Computed values

r2SCAN+rVV10 run on tetragonal Bi2CaK2 (space group #127) finished: formation energy = -0.60 eV/atom
r2SCAN+U run on triclinic Ta2CrZn2O8 (space group #2) (remark: without scattering by spins) finished: lattice thermal conductivity along a at 300 K by the Boltzmann equation in r2SCAN+U = 4.78 W/(m K), lattice thermal conductivity along b at 300 K by the Boltzmann equation in r2SCAN+U = 3.52 W/(m K), lattice thermal conductivity along c at 300 K by the Boltzmann equation in r2SCAN+U = 2.94 W/(m K), lattice thermal conductivity in its best direction at 300 K by the Boltzmann equation in r2SCAN+U = 4.92 W/(m K), mean lattice thermal conductivity with one isotope of each element at 300 K by the Boltzmann equation in r2SCAN+U = 3.70 W/(m K)
r2SCAN+rVV10 run on monoclinic As2O2S(010) surface (space group #14) finished: ionization potential = 6.15 eV
r²SCAN run on hexagonal SnCo(0001) surface (space group #191) finished: surface energy = 1.05 J/m2
r²SCAN run on Mg2ZnN2 (space group I4/mmm) finished: volume = 15.9 Å³/atom
r²SCAN run on La2MgO4 (space group Pbam) finished: magnetic moment = 0.00 μB/atom
r²SCAN run on orthorhombic MgSrO2 (space group #62) finished: electronic permittivity by r2SCAN = 3.32
DD-RSH-CAM with spin-orbit coupling run on monoclinic KSbS2 (space group #15) finished: computed excess of the least direct gap over the band gap by DD-RSH-CAM = 0.00 eV
HSE06 run on trigonal MoO3 (space group #157) finished: computed least direct gap = 3.96 eV [measured: MoO3 (orthorhombic alpha-MoO3, Pnma): smallest direct gap 3.2 eV (nanostructure, diffuse reflectance spectroscopy)]
r²SCAN run on rhombohedral CrB2 (space group #166) finished: volume = 7.8 Å³/atom [measured: CrB2 (P6/mmm): volume 7.82 Å³/atom (diffraction)]
Boltzmann equation in the hybrid HSE06 run on AlBO3 (space group C2/m), temperature: 300, grain: 20 finished: mean lattice thermal conductivity at 300 K by the Boltzmann equation in HSE06 = 47.44 W/(m K), lattice thermal conductivity in its worst direction at 300 K by the Boltzmann equation in HSE06 = 24.42 W/(m K), ratio of the best direction's lattice thermal conductivity to the worst's at 300 K by the Boltzmann equation in HSE06 = 2.48, mean width of the phonons, as a share of their frequency, at 300 K by the Boltzmann equation in HSE06 = 0.74 %, share of the lattice thermal conductivity that is tunnelling between modes at 300 K by the Boltzmann equation in HSE06 = 0.98 %, mean lattice thermal conductivity in HSE06 at 300 K in grains of 20 nm = 14.3 W/(m K)
PBEsol run on cubic Ta2Ca2O6F (space group #227) finished: formation energy = -3.10 eV/atom